Benchmark for LiPr(SO4)2 (P21/c)

Volume
- calculated, DFT-r2SCAN: 13.12 Å³/atom
- experiment: 12.90 Å³/atom (diffraction)